First-principles data

[PBE] CdPb3Te4 in C2/m, No. 12 (remark: doubtful: it includes the strain energy of another functional's geometry): E_f = -0.36 eV/atom
[SevenNet-l3i5 (machine-learned potential)] ReFe3 in P63/mmc: E_f = -0.08 eV/atom
[LDA] InGa5Se6 in Cm, sheet, 1 layer (remark: doubtful: it includes the strain energy of another functional's geometry): E_f = -0.52 eV/atom
[MACE-MPA-0 (machine-learned potential)] CoNiSi2 in Pmn2_1, No. 31: E_f = -0.54 eV/atom
[PBEsol] Cu3InO2 in R-3m, No. 166: E_f = -0.38 eV/atom
[AM05] Al3GaSe2Te2 in C2, No. 5: E_f = -0.21 eV/atom
[PBE] Ge2NiPd2Ru in P4/nmm, No. 129: E_f = -0.24 eV/atom
[PET-OMAD-S (machine-learned potential)] AsBiSeTe2, sheet: E_f = -0.12 eV/atom
[PET-OMAD-S (machine-learned potential)] AgPSTe in Cc, No. 9: E_f = 0.00 eV/atom
[PBE] 2H-AgCoO2 in P63/mmc: E_f = -0.77 eV/atom
[PBEsol] AlGaN2 in Cm, No. 8: E_f = -1.07 eV/atom
[PBE] NbO4Ti in Cmmm, No. 65 (remark: doubtful: it includes the strain energy of another functional's geometry): E_f = -2.74 eV/atom
[LDA] As2In3N in P3m1, No. 156: E_f = 0.01 eV/atom
[r2SCAN] vacancy-ordered double perovskite Cs2SnCl6 in Fm-3m (remark: doubtful: it includes the strain energy of another functional's geometry): E_f = -1.80 eV/atom
[r²SCAN+D3(BJ)] NbMoS4 in Cm, sheet, 1 layer: E_f = -1.07 eV/atom
[MACE-MPA-0 (machine-learned potential)] Y5In3O12 in P1: E_f = -2.91 eV/atom
[r2SCAN] thallium lead iodide (TlPbI3) in Cmcm, No. 63: E_f = -0.91 eV/atom
[LDA] B8Sc3Y in P6/mmm, No. 191 (remark: doubtful: it includes the strain energy of another functional's geometry): E_f = -0.81 eV/atom
[PBEsol] lanthanum yttrium oxide (LaYO3) in C2/m, No. 12: E_f = -3.56 eV/atom
[r2SCAN] Mn3Fe2Pt3Ni4 in Pm (remark: not the ground state; doubtful: it includes the strain energy of another functional's geometry): E_f = -0.22 eV/atom
[MACE-MPA-0+D3(BJ) (machine-learned potential)] Hf2S2Se4Zr in Cm, No. 8, sheet, 1-layer-thick film: E_f = -1.37 eV/atom
[PBE] In2SeTe3Zn in Cm, No. 8 (remark: doubtful: it includes the strain energy of another functional's geometry): E_f = -0.43 eV/atom
[vdW-DF-cx] Se4TiZr in P2/m, No. 10 (remark: doubtful: it includes the strain energy of another functional's geometry): E_f = -1.30 eV/atom
[PBEsol] rock-salt TaC in Fm-3m: E_f = -0.68 eV/atom; vs experiment: formation enthalpy -144.1 kJ/mol (compiled thermochemical value)
[PBEsol+D3(BJ)] CuPt-ordered GaInP2 (remark: doubtful: it includes the strain energy of another functional's geometry): E_f = -0.22 eV/atom
[PBEsol] BFeNi in Ima2, No. 46: E_f = -0.30 eV/atom
[r²SCAN+D3(BJ)-ATM] Br5Cl3Nb2 in Cm, No. 8: E_f = -1.38 eV/atom
[PBEsol] Li2SeO4 in P21/c: E_f = -1.50 eV/atom; vs experiment: Li2SeO4 (R-3): formation enthalpy -1127.7 kJ/mol (single crystal, 298.15 K, solution calorimetry)
[PBE] Ge2HfS2Zr in P4mm, No. 99: E_f = -1.12 eV/atom
[rSCAN] 2H-SSeW in P6_3mc, No. 186 (remark: doubtful: it includes the strain energy of another functional's geometry): E_f = -0.77 eV/atom
[r2SCAN] SnSi2N4 in Pm: E_f = -0.60 eV/atom
[SevenNet-0 (machine-learned potential)] FNb2O7Sb in Amm2, No. 38: E_f = -2.17 eV/atom